* rock-salt PbSe (Fm-3m), (001) surface, 18.5 Å film: r2SCAN calculated band gap 1.19 eV [observed: bulk PbSe (Fm-3m): band gap = 0.26 eV (295 K, optical absorption edge)]
* zincblende InP (F-43m): PBE calculated band gap 0.47 eV [observed: band gap = 1.35 eV (cubic (-43m))]
* Sn6Ge8Si3C3 (Pm): LDA calculated band gap 0.00 eV
* PbGeO3 (C2/m), (001) surface, 6.7 Å film: HSE06@PBE calculated band gap 2.97 eV [observed: PbGeO3 (phase not stated): optical gap = 3.94 eV (powder, nanostructure, flower-like microstructures of nanorods 100-300 nm wide, optical absorption edge)]
* FeSi(10-10) slab (P63/mmc), film thickness 7.2 Å: PBE calculated band gap 0.00 eV [observed: bulk FeSi (cubic B20, P213): band gap = 0.07 eV (single crystal, infrared reflectivity)]
* cerussite (PbCO3), (001) slab, film thickness 8.6 Å: HSE06@PBE calculated band gap 4.95 eV [observed: bulk PbCO3 (Pnma): band gap = 4.4 eV]
* InGa2Al3P6 (Cm): HSE06 calculated band gap 2.19 eV
* cubic diamond (C), (111) slab, slab thickness 12.3 Å, H-passivated: HSE06@PBE calculated band gap 3.38 eV [observed: bulk C (diamond, Fd-3m): band gap = 5.45 eV]
* Ga2SeS (Pmn21): GW (G0W0 from PBE) calculated band gap 2.17 eV
* β-SbO2 (C2/c): LDA calculated band gap 2.17 eV [observed: SbO2 (Pna21): band gap = 3.26 eV (powder, UV-vis absorption at room temperature)]
* WSTe (P-3m1), 2D slab, 2 layers thick: r2SCAN calculated band gap 0.55 eV
* GeP (C2/m), 2D slab, layer number N = 1: HSE06@PBE calculated band gap 2.34 eV [observed: bulk GeP (C2/m): band gap = 0.9 eV]
* zincblende AlP(110) slab, film thickness 7.8 Å: LDA calculated band gap 1.32 eV [observed: bulk AlP (F-43m): band gap = 2.45 eV (300 K, indirect absorption edge)]
* IrCu(11-20) slab (P-6m2), film thickness 5.3 Å: WC calculated band gap 0.00 eV
* Ga4TeSe3 (P2/m), 2D slab, layer number N = 1: HSEsol calculated band gap 2.39 eV
* PdZn (R-3m), (11-20) surface, 4.2 Å film: LDA calculated band gap 0.00 eV